First-principles data

Q: What does vdW-DF2 give for the point defect Mn(Co) (site 1 of 2) in strontium cobalt oxide (Sr2Co2O5) [Cm] (1 in 8) (remark: doubtful: it includes the strain energy of another functional's geometry)?
A: The substitution energy is -2.19 eV.

Task: estimate the DFT-LDA result for a nanosheet of PbBi2Po4 [R-3m] (1 layer).
Answer: hole mass (harmonic mean over directions) 0.202 m_e

Task: estimate the r²SCAN result for intermetallic Hf2ZrScAl6 [C2].
Answer: volume 18.4 Å³ per atom

Task: estimate the DFT-LDA result for a (110)-oriented intermetallic CaLaCuGa surface [F-43m] (7.7 Å film).
Answer: density of states within about 0.2 eV of the Fermi level 0.673 states/eV per atom

Q: What does r²SCAN give for the (110) facet of cesium thallium chloride (Cs4TlCl5) [I4] (15.1 Å film)?
A: The surface energy is 0.17 J/m².

Task: estimate the HSE result for a (110)-oriented intermetallic TaFe surface [Pm-3m] (4.3 Å film) (remark: doubtful).
Answer: work function 4.57 eV

Q: What does HSE12 give for the (010) facet of potassium chloride (KCl2) [C2/m] (6.5 Å film) (remark: doubtful: it includes the strain energy of another functional's geometry)?
A: The surface energy is 0.26 J/m².

Q: What does HSE give for the point defect Nb(Ir) in CoSb2-type iridium dinitride (4.17% Nb)?
A: The computed widest gap near the Fermi level is 1.042 eV and the computed gap between filled and empty levels is 1.042 eV.

Task: estimate the r²SCAN result for a (100)-oriented intermetallic Ag2Zn8Ga surface [C2/m] (13.4 Å film).
Answer: work function 4.16 eV

Q: What does r²SCAN give for In5As2P2Sb [P1]?
A: The density is 5.282 g/cm³, the mean distance to the nearest neighbour is 2.607 Å, the lattice constant a is 6.116 Å, the lattice constant b is 7.482 Å, the lattice constant c is 7.485 Å and the mean distance from As to its 4 nearest neighbours is 2.649 Å.

Task: estimate the GGA-PBEsol result for the (010) facet of strontium tin telluride (SrSn2Te3) [C2/m] (20.5 Å film).
Answer: surface energy 0.49 J/m²

Q: What does GGA-PBEsol give for the point defect Al(Pt) (site 2 of 2) in intermetallic FePt3 [P4/mmm] (1 in 24)?
A: The density of states within about 0.4 eV of the Fermi level is 0.879 states/eV per atom, the net spin moment of the cell is 0.093 μB and the largest spin moment on one atom is 3.291 μB.

Task: estimate the vdW-DF-cx result for a (11-20)-oriented InSbTe2 surface [R3m] (10.7 Å film).
Answer: ionization energy 4.20 eV

Task: estimate the r²SCAN result for the point defect Vac(C)[0] (3-fold site) in K3CuC4N4 [R3c] (48-atom cell, from the pure elements).
Answer: formation energy 3.44 eV

Task: estimate the HSE result for niobium selenide (Nb5Se4) [I4/m].
Answer: density of states within about 0.2 eV of the Fermi level 0.401 states/eV per atom

Q: What does r²SCAN give for the (010) facet of hafnium titanium chromium carbide (HfTi2CrC4) [C2/m] (6.1 Å film)?
A: The mean distance to the nearest neighbour is 1.994 Å, the distance between the film's outermost nuclei is 4.762 Å and the shortest distance between two atoms is 1.844 Å.

Q: What does HSE give for Cu (copper)?
A: The density of states within about 0.4 eV of the Fermi level is 0.230 states/eV per atom.

Task: estimate the GGA-PBEsol result for a neutral Ru-on-In antisite in Ru2InSn [P4/mmm] (32-atom cell).
Answer: density of states within about 0.4 eV of the Fermi level 0.644 states/eV per atom

Task: estimate the HSE result for Mg substituting for Tl in AgTl2CrCl6 [C2/m] (1 in 8).
Answer: computed gap between filled and empty levels 1.787 eV, net spin moment of the cell 13 μB and largest spin moment on one atom 3.592 μB

Q: What does r2SCAN+rVV10 give for the point defect Be(Si) in D03 triiron silicide (1 in 8)?
A: The density of states within about 0.4 eV of the Fermi level is 0.739 states/eV per atom, the spin polarisation near the Fermi level is -42.68 % and the largest spin moment on one atom is 2.649 μB.

Q: What does PET-OMat-S (machine-learned potential) give for intermetallic Ir8Cu [I4/mmm]?
A: The volume is 14.3 Å³ per atom.

Task: estimate the HSE result for a (001)-oriented intermetallic LaZr2Sn surface [Cmcm] (6.6 Å film).
Answer: density of states within about 0.2 eV of the Fermi level 0.960 states/eV per atom

Q: What does r2SCAN+D3(BJ) give for a nanosheet of InAlS2Se [Cmc21] (2 layers)?
A: The ionization energy is 6.86 eV.

Task: estimate the vdW-DF-C09 result for Zr substituting for Sc (site 2 of 3) in Sc3In2AlN6 [Pmm2] (1 in 12).
Answer: computed widest gap near the Fermi level 1.135 eV and computed gap between filled and empty levels 0.000 eV

Q: What does GGA-PBEsol give for Ta4AuC3 [P63/mmc]?
A: The bulk modulus is 278 GPa.

In experiments on undoped LuVO4 (I41/amd), the band gap is 3.76 eV (optical absorption).
Q: What does GGA-PBEsol give for the point defect Y(Lu) in scheelite-type lutetium vanadate [I41/a] (1 in 4)?
A: The computed widest gap near the Fermi level is 2.602 eV and the computed gap between filled and empty levels is 2.602 eV.

Q: What does HSEsol give for the (10-10) facet of nickel tungsten phosphide (NiWP2) [P63/mmc] (8.6 Å film) (remark: doubtful: it includes the strain energy of another functional's geometry)?
A: The surface energy is 2.20 J/m².

Q: What does r²SCAN give for Ge3Bi2S6 [Cm]?
A: The density of states within about 0.4 eV of the Fermi level is 0.170 states/eV per atom.

Q: What does vdW-DF give for Ta substituting for Ti in karrooite (MgTi2O5) [Cmcm] (1 in 12) (remark: doubtful)?
A: The net spin moment of the cell is 0.001 μB and the largest spin moment on one atom is 0.002 μB.

Task: estimate the PET-OMat-S (machine-learned potential) result for a (100)-oriented intermetallic CaNi2Ga2 surface [P4/nmm] (8.2 Å film).
Answer: surface energy 1.04 J/m²

Q: What does OFR2 give for the point defect N(i)[0] in intermetallic MgRhCu2 [P4/mmm] (32-atom cell)?
A: The density of states within about 0.4 eV of the Fermi level is 0.416 states/eV per atom.

Task: estimate the HISS+SOC result for the (110) surface of CdSnSb2 [I-42d] (13.8 Å film).
Answer: ionization energy 4.97 eV